monoclinic K3Mn2Ge2O8 in C2, monoclinic
functional: PBE
ΔH_f: -1.63 eV/atom

rhombohedral rubidium lead fluoride in R3c, rhombohedral
functional: HSE06
ΔH_f: -2.55 eV/atom

orthorhombic Au4I3Cl in Imm2, orthorhombic
functional: rev-vdW-DF2
magnetic moment per atom: 0.00 μB/atom

cubic titanium disulfide
functional: r2SCAN+rVV10
magnetic moment per atom: 0.00 μB/atom

orthorhombic Pd2I5Br in Fdd2, orthorhombic
functional: r2SCAN+rVV10
magnetic moment per atom: 0.00 μB/atom

K2MnBr6 in Fm-3m
functional: PBE
average volume per atom: 32.0 Å³/atom

trigonal Bi2Ge2Se5 in P-3m1, trigonal
functional: r2SCAN+rVV10
ΔH_f: -0.31 eV/atom

monoclinic ZnBeS2 in Cm, monoclinic, start: r²SCAN
functional: GW (G0W0 from r2SCAN)
calculated energy band gap: 5.11 eV

CrPuS3 in Pnma
functional: r2SCAN
largest atomic magnetic moment: 4.76 Bohr magnetons
J_s: 0.00 T
ferromagnetic stabilization energy relative to the lowest competing magnetic order: -2 meV per magnetic atom

rhombohedral CuCr3O6 in R3, rhombohedral, start: HSE06
functional: DFT (HSE06)
HSE06 starting-point band gap for G0W0: 1.54 eV

rhombohedral Lu2PtHgSn2 in R3m, rhombohedral
functional: HSE06
calculated direct band gap: 0.60 eV
crystallographic density D_x: 11.11 g cm⁻³
energy relative to competing phases: -42 meV/atom

trigonal Mg3Fe2O4(OH)4 in P-3m1, trigonal
functional: r2SCAN+rVV10
average volume per atom: 9.2 Å³/atom

rhombohedral perovskite BiAlO3
functional: r2SCAN
shear modulus: 72 GPa
Young's modulus E: 182 GPa

orthorhombic PaRe in Cmcm, orthorhombic
functional: r2SCAN
ΔH_f: 0.00 eV/atom

tetragonal rubidium tetrachloroferrate(III) in I-42m, tetragonal
functional: r2SCAN+rVV10
calculated energy band gap: 2.16 eV

orthorhombic Cs2V2ClF5 in Amm2, orthorhombic
functional: r2SCAN+U
ΔH_f: -2.82 eV/atom

monoclinic RuO(PO4) in C2/c, monoclinic
functional: PBE
magnetic moment per atom: 0.00 μB/atom

rhombohedral Cs3Sn3Bi in R3m, rhombohedral
functional: r2SCAN+rVV10
average volume per atom: 48.5 Å³/atom

monoclinic lead pyrosulfate in C2/c, monoclinic
functional: HSE06
calculated energy band gap: 5.84 eV

tetragonal Cs2LuInCl6 in I4/m, tetragonal
functional: r2SCAN+rVV10
magnetic moment per atom: 0.00 μB/atom

lithium niobate-type magnesium titanate
functional: r2SCAN
ΔH_f: -3.22 eV/atom
measured: MgTiO3 (geikielite, rhombohedral, R-3): formation enthalpy -1573 kJ/mol, or -3.2601 eV/atom (298 K)

tetragonal Ba2CrMoF6 in I4/mmm, tetragonal
functional: PBE
magnetic moment per atom: 0.00 μB/atom

orthorhombic Pb3HgS4 in Amm2, orthorhombic
functional: PBEsol
magnetic moment per atom: 0.00 μB/atom

tetragonal InAlP2 in I-42d, tetragonal
functional: r2SCAN with spin-orbit coupling
electronic band gap E_g at the r²SCAN+SOC level: 1.98 eV
measured: In0.5Al0.5P (zincblende random alloy, F-43m): smallest direct gap 2.6 eV (film, low-temperature optical absorption)

tetragonal LuAgOSe in P4bm, tetragonal
functional: HSE06
calculated direct band gap: 2.24 eV

tetragonal Sc2MgCo2 in P4/mbm, tetragonal
functional: PBE
average volume per atom: 16.8 Å³/atom

triclinic La4CuFe3O12 in P-1, triclinic
functional: PBE+U
ΔH_f: -2.64 eV/atom

KSbS2 in C2/c
functional: HSE06
average volume per atom: 30.4 Å³/atom

hexagonal Mg2Ni12P7 in P-6, hexagonal
functional: r2SCAN
crystallographic density D_x: 6.52 g cm⁻³
energy relative to competing phases: -4 meV/atom
E_coh: 4.53 eV/atom
density of states at the Fermi level: 0.64 per eV per atom

Ni5V2O8F4 in P-1
functional: r2SCAN+rVV10
crystallographic density D_x: 4.88 g cm⁻³
energy relative to competing phases: 21 meV/atom
E_coh: 5.27 eV/atom

orthorhombic Eu2NiRh in Amm2, orthorhombic
functional: r2SCAN
magnetic moment per atom: 3.44 μB/atom

Ba(BF4)2 in P422
functional: r2SCAN
average volume per atom: 15.0 Å³/atom
measured: Ba(BF4)2 (C2/m): volume 12.61 Å³/atom (200 K, diffraction)